Calculated properties

| crystal | space group | case | lab value | functional | remark | result |
|---|---|---|---|---|---|---|
| Ti3Ru | Immm | - | - | HSE06 | - | computed VBM–CBM gap 0.0 eV |
| scheelite LuVO₄ | - | - | LuVO4 (I41/amd): band gap 3.79 eV (normal-incidence reflectance maximum) | PBEsol | - | computed VBM–CBM gap 2.5 eV |
| W₂N | No. 162 | - | W2N (fcc, Fm-3m): Young's modulus 388 GPa (N-deficient film, residual compressive stress 1.78 GPa) | r2SCAN | - | density of electronic states g(E) within roughly 0.2 eV on either side of the Fermi level 0.521 states/eV per atom; Hill-averaged shear modulus GH 130.3 GPa; aggregate Young's modulus Y (VRH) 347.9 GPa; C11 504.3 GPa; C12 210.5 GPa; C13 325.0 GPa |
| Y4SnAsS2 | P2/m | - | - | HSE06 | - | B0 76 GPa |
| NaSbSe₂ | No. 166 | - | NaSbSe2 (Fm-3m): band gap 1.3 eV (298 K, approximate) | HSEsol | - | computed VBM–CBM gap 1.1 eV |
| ordered MgMo₀.₇₅W₀.₂₅N₂ | No. 44 | under biaxial strain of -3% in the (001) plane | - | PBEsol | - | computed VBM–CBM gap 0.6 eV |
| ScCu3O6 | Cmmm | - | - | PBEsol | - | V/N 10 A^3/atom |
| CaPdF₅ | No. 71 | - | - | BEEF-vdW | doubtful: it includes the strain energy of another functional's geometry | E_form -2.5 eV atom⁻¹ |
| Eu₂Co₃RuSi₄ | No. 21 | +3% [010] uniaxial strain | - | PET-OMat-S (machine-learned potential) | - | V/N 16 A^3/atom |
| Cd₅Mg₂Te₇ | No. 160 | - | - | LDA | - | directionally averaged hole effective mass (harmonic mean) 0.208 mₑ |
| ScAgZn4 | P63mc | - | - | PET-OMAD-S (machine-learned potential) | - | V/N 15 A^3/atom |
| ordered Cs₀.₅K₂.₅As | No. 156 | - | - | PET-OMAD-S (machine-learned potential) | - | V/N 38 A^3/atom |
| Li₂BeSiTe₄ | No. 1 | under biaxial strain of +3% in the (001) plane | - | PBEsol+D3 | doubtful | effective mass of electrons 0.57 mₑ |
| cubic antiperovskite Ca₃GeO | - | at p = 1 GPa | Ca3GeO (Pm-3m) at ambient pressure: volume 21.14 Å³/atom (diffraction) | r2SCAN-L | - | V/N 20 A^3/atom |
| Nb₂TaIrO₈ | No. 44 | - | - | MS1 | - | V/N 12 A^3/atom |
| ZrPtSSe₃ | No. 8 | - | - | HSE06+D3 | - | V/N 23 A^3/atom |